{"formula": "Tl4PbTe3", "sg": "I4/mcm, no. 140", "xc": "r2SCANh", "calculated E_gap [eV]": 0.75, "measured": "band gap 0.19 eV (tetragonal, single crystal, ellipsometry / UV-vis diffuse reflectance)"}
{"formula": "Sc3NSe3", "sg": "Pnma", "xc": "DFT-HSE06", "calculated E_gap [eV]": 1.80}
{"formula": "LaInO", "sg": "P4/nmm, no. 129", "xc": "DFT-r2SCAN", "calculated E_gap [eV]": 0.00}
{"formula": "Ir3Zn", "sg": "P63/mmc", "xc": "DFT-r2SCAN", "calculated E_gap [eV]": 0.00}
{"formula": "In3S4", "sg": "C2/m, no. 12", "xc": "DFT-r2SCAN", "calculated E_gap [eV]": 0.00}
{"formula": "YBO3", "sg": "R-3c, no. 167", "xc": "G0W0 with spin-orbit coupling", "calculated E_gap [eV]": 8.04}
{"formula": "Lu6WO12", "sg": "R-3, no. 148", "xc": "DD-r2SCANH with spin-orbit coupling", "calculated E_gap [eV]": 5.03}
{"formula": "MgIrSb", "sg": "F-43m, no. 216", "xc": "DFT-r2SCAN", "calculated E_gap [eV]": 0.00}